Within DFT-PBEsol, monoclinic Al3Pd7 (C2/m, no. 12) (remark: without LO-TO splitting) is found to have a highest phonon wavenumber at q = 0 (without LO–TO splitting) of 317 cm-1.

tetragonal I (I4/mmm, no. 139) (pressure: 6 GPa) was studied in GW (G₀W₀@PBEsol), where its mean density of states in a window of roughly ±0.2 eV centred on EF equals 0.423 states/eV per atom and its Fermi-surface average of vF equals 14.07 10⁵ m/s.

orthorhombic CoCrTe (Cmcm, no. 63) (pressure: 4 GPa) was studied in rVV10, where its a-axis lattice constant equals 3.710 Å, its lattice constant b equals 15.90 Å, its lattice parameter c equals 3.578 Å, its calculated density equals 7.506 g cm⁻³, its avg. NN distance rNN equals 2.410 Å and its mean distance d_avg of the 10 nearest atoms from the Co site equals 2.512 Å.

monoclinic MoS8Sn2Zr (C2/m, no. 12) was studied in AM05, where its mean density of states in a window of roughly ±0.4 eV centred on EF equals 0.463 states/eV per atom.

tetragonal Co9FeTi2 (P4/mmm, no. 123) was studied in DFT-PBEsol, where its calculated density equals 8.607 g cm⁻³, its avg. NN distance rNN equals 2.466 Å, its a-axis lattice constant equals 3.520 Å, its lattice parameter c equals 10.62 Å and its mean distance d_avg of the 12 nearest atoms from the Co site equals 2.494 Å.

Within DFT-r2SCAN, pyrite-type N2Pt (ε_[001] = +1%, uniaxial) (remark: doubtful) is found to have a harmonic mean of the directional hole effective masses of 0.255 m0.

cubic IrRu7 (Fm-3m, no. 225) was studied in DFT-PBEsol, where its average volume per atom equals 13.4 A^3/atom.

Within DFT-HSE06, trigonal S5TeZn6 (P31m, no. 157) is found to have a calculated band gap of 2.96 eV.

rhombohedral AsB6 (R-3m, no. 166) (strained +2.25% in shear between [0001] and [11-20]) was studied in HSE06@PBE, where its calculated band gap equals 3.27 eV. Experimentally, unstrained AsB6 (R-3m) has a band gap of 3.47 eV (0 K, photoluminescence at 8-294 K).

tetragonal Co4Rh (I4/m, no. 87) (pressure: 8 GPa) was studied in DFT (LDA), where its mean density of states in a window of roughly ±0.2 eV centred on EF equals 1.829 states/eV per atom, its degree of spin polarisation around EF equals 2.18 % and its max. atomic spin moment ms equals 1.335 Bohr magnetons.

AuBiTe (C2/c) was studied in PBEsol0, where its calculated minimum vertical band gap equals 1.376 eV.

Within rVV10, C6H4Br2O2S (Pc) (+2% biaxial strain in the (001) plane, other dimensions held) (remark: doubtful) is found to have a me* of 0.93 m0.

Within HSE06+D3(BJ), triclinic Cd3Hg5O8 (P1, no. 1) (pressure: 8 GPa) is found to have a calculated band gap of 1.53 eV.

cubic GaMn3 (Pm-3m, no. 221) was studied in DFT-r2SCAN, where its average volume per atom equals 14.1 A^3/atom.

Within DFT-PBEsol, tetragonal Ir2Mg2TiZn2Zr (P-4m2, no. 115) (remark: without LO-TO splitting) is found to have a highest phonon wavenumber at q = 0 (without LO–TO splitting) of 320 cm-1.

monoclinic CuO2Pt (P2/m, no. 10) was studied in vdW-DF2, where its bulk modulus K equals 123 GPa.

Zr6In2N (P4/mmm) was studied in DFT-PBEsol, where its mean density of states in a window of roughly ±0.2 eV centred on EF equals 0.999 states/eV per atom.

Within MS2, monoclinic Ca2Cl2HgO2 (C2/m, no. 12) (remark: doubtful: it includes the strain energy of another functional's geometry) is found to have a formation energy from the elements of -2.14 eV atom⁻¹.

ScBiS3 (R3c) (+2% biaxial strain in the (0001) plane, other dimensions held) was studied in DFT-HSE06, where its calculated band gap equals 2.58 eV.

Within DFT-HSE06, trigonal Be4Se5TeZn2 (P3m1, no. 156) is found to have an average volume per atom of 19.9 A^3/atom.

Within HSE06+D3, hexagonal I3Lu (P6_3/m, no. 176) (strained +3.6% in shear between [0001] and [11-20]) (remark: doubtful: the differences between the cells may be largely numerical noise or rounding) is found to have a me* of 0.72 m0.

Within DFT-HSE06, PbHg6Te7 (R3m) is found to have a calculated band gap of 0.31 eV.

Within SevenNet-0 (machine-learned potential), tetragonal Al2BaO6Sn (P4/mmm, no. 123) is found to have a lowest zone-center optical phonon frequency (negative if imaginary) of -80.43 cm-1.

TaSi3C2Ge2 (P-4m2) was studied in DFT-PBEsol, where its formation energy from the elements equals 0.14 eV atom⁻¹.